Simulation summary

## InAl2PAs2 (P3m1)
LDA results
volume: 23.1 Å³ per atom

## FrLuS2 (P6_3/mmc)
PBEsol results
volume: 27.4 Å³ per atom

## Ca2Al2Se5 (P-3m1)
HSE06+D3 results
volume: 26.0 Å³ per atom

## HfPtSi (F-43m)
r2SCAN results
volume: 18.6 Å³ per atom
measured: HfPtSi (Pnma): volume 15.91 Å³/atom (diffraction)

## Tl4H2SeSBr2 (Pm)
MACE-MPA-0 (machine-learned potential) results
volume: 30.1 Å³ per atom

## Mg4Au4Al3Ga (P-43m)
AM05 results
volume: 19.8 Å³ per atom

## Nb5Si (Cmmm)
rev-vdW-DF2 results
volume: 17.1 Å³ per atom

## Ca3InO (Pm-3m)
r2SCAN results
volume: 23.0 Å³ per atom

## Ga3BNAs3 (Cm)
PBEsol results
volume: 17.4 Å³ per atom

## RuO2 (P4_2/mnm)
r2SCAN+D3(BJ)-ATM results
volume: 10.4 Å³ per atom
measured: volume 10.45 Å³/atom (diffraction)

## TiCr2 (Fd-3m), +3% biaxial strain in the (001) plane
HSEsol results
volume: 13.0 Å³ per atom
measured: unstrained TiCr2 (P63/mmc): volume 14.05 Å³/atom (diffraction)

## Au5Cu4 (I4/mmm)
SG4 results
volume: 14.6 Å³ per atom

## Mo2O3 (R-3c)
vdW-DF3-opt1 results
volume: 10.4 Å³ per atom

## KHg2AlS4 (I222)
mBEEF results
volume: 27.7 Å³ per atom

## Ga (R-3m)
PBEsol results
volume: 22.0 Å³ per atom
measured: Ga (Cmcm): volume 18.63 Å³/atom (220 K, diffraction)

## TaPd (P4/nmm)
HISS results
volume: 16.2 Å³ per atom